Computed values

## LiNaO [P4/nmm, #129], biaxially strained by -0.8% in the (001) plane
WC results
V/N: 10 Å3/atom

## GaB₃N₂P₂ [Pmm2, #25]
LDA+SOC results
computed band-gap energy: 0.5 eV

## Sn [P63/mmc]
PBE+D3 results
computed band-gap energy: 0.0 eV
measured: Sn (α (gray tin)): band gap 0.0 eV

## rutile SnO₂, relaxed from Imma
PBE0@PBE results
computed band-gap energy: 3.5 eV
measured: band gap 3.6 eV (n-type)

## Ga₂PAs [R3m, #160]
GGA-PBE results
computed lowest direct bandgap: 0.704 eV
measured: GaP0.5As0.5 (alloy, F-43m): smallest direct gap 2.04 eV (polycrystal, 1e+17 carriers per cm³, 300 K, electroreflectance)

## InGaZnO4 [R3m]
HSE results
computed band-gap energy: 3.0 eV
measured: InGaZnO4 (R-3m): band gap 3.27 eV (powder, optical gap)

## CaMg₁₄Nb [P6̄m2, #187], biaxially strained by -0.8% in the (0001) plane
WC results
D(E) averaged from about 0.4 eV below to about 0.4 eV above EF: 0.608 states/eV per atom

## MoNbS2Se2 [P3m1]
vdW-DF-cx results
computed band-gap energy: 0.0 eV

## ScTiC₂ [R3̄m, #166]
LAK results
remark: doubtful: it includes the strain energy of another functional's geometry
formation energy: -0.6 eV atom⁻¹

## Zn₅HgSe₆ [P3m1, #156]
Stillinger-Weber (force field) results
remark: without LO-TO splitting
highest phonon wavenumber at q = 0 (without LO–TO splitting): 333 cm^-1

## Ni₄Bi₃Sb [P6̄m2, #187]
MACE-MPA-0 (machine-learned potential) results
V/N: 19 Å3/atom

## Ca₂LaFeO₆ [R3̄, #148], biaxially strained by -2.4% in the (0001) plane
GGA-PBE results
V/N: 13 Å3/atom

## ScInN₂ [P4/mmm, #123], -1.5% [001] uniaxial strain
GGA-PBEsol results
V/N: 12 Å3/atom

## CdZn₄S₃Se₂ [R3m, #160]
PET-MAD-S 1.6 (machine-learned potential) results
lowest zone-center optical phonon frequency (negative if imaginary): 33.94 cm^-1

## SnGe₂Te₃ [Cm, #8]
DFT-LDA results
V/N: 28 Å3/atom

## Pd₄Se₃S₅ [R3, #146], biaxially strained by +1.6% in the (0001) plane
PET-OMAD-S (machine-learned potential) results
strain-induced change in total energy: 3.173 meV per atom
average in-plane stress (tensile positive): 1.740 GPa

## GaSc₂B₃Sb₆ [P3m1, #156], lattice parameters set to GaAl₂B₃Sb₆ values
r²SCAN results
D(E) averaged from about 0.4 eV below to about 0.4 eV above EF: 0.207 states/eV per atom

## W₂AlN₃ [P3m1, #156]
GGA-PBE results
D(E) averaged from about 0.4 eV below to about 0.4 eV above EF: 0.548 states/eV per atom

## YSc₂In₃N₆ [P3m1, #156]
GGA-PBEsol results
V/N: 12 Å3/atom

## CdMnS₂ [R3m, #160]
DFT-LDA results
remark: not the ground state; doubtful: it includes the strain energy of another functional's geometry
formation energy: -0.4 eV atom⁻¹

## Al₂NAs [P4̄m2, #115]
LAK results
V/N: 16 Å3/atom

## HfTi₂N₃ [P2₁/m, #11]
GGA-PBE results
bulk modulus B0: 259 GPa

## fluorite TiO₂ [Fm3̄m, #225]
PBE+rVV10L results
harmonic average of the effective mass of holes over crystal directions: 0.572 m0
measured: TiO2 (anatase, I41/amd): hole mass 0.8 m_e

## WHfSSe₃ [P3m1, #156]
r²SCAN+D3(BJ) results
formation energy: -1.0 eV atom⁻¹

## TiSe [P6₃/mmc, #194], biaxially strained by +1.2% in the (0001) plane
GGA-PBEsol results
D(E) averaged from about 0.2 eV below to about 0.2 eV above EF: 0.635 states/eV per atom
strain-induced change in total energy: 2.872 meV per atom
average in-plane stress (tensile positive): 2.133 GPa

## LuCdSn [F-43m]
optB88-vdW results
V/N: 27 Å3/atom

## tetradymite-type Sb₂SeTe₂, biaxially strained by +2.25% in the (0001) plane
MACE-MPA-0+D3(BJ) (machine-learned potential) results
strain-induced change in total energy: 4.787 meV per atom
average in-plane stress (tensile positive): 1.129 GPa

## SnSi₃O₈ [C2, #5], biaxially strained by -1% in the (001) plane
GGA-PBE results
V/N: 16 Å3/atom

## PdPt2Ni9 [P4/mmm]
WC results
total magnetic moment per atom: 0.6 μB/atom

## rutile GeO₂ [P4₂/mnm, #136], at a pressure of 6 GPa
PBEsol+D3(BJ) results
V/N: 9 Å3/atom
measured: GeO2 (P42/mnm) at ambient pressure: volume 9.26 Å³/atom (diffraction)

## In2Ga2N3As [Pm], -0.75% uniaxial strain along [100]
GFN1-xTB (tight binding) results
strain-induced change in total energy: 0.279 meV per atom
stress along the uniaxial loading direction (positive for tension): -0.736 GPa

## PtZnAl4 [I422], -0.8% uniaxial strain along [001]
DFT-LDA results
mean transverse strain ε_trans: 0.214 %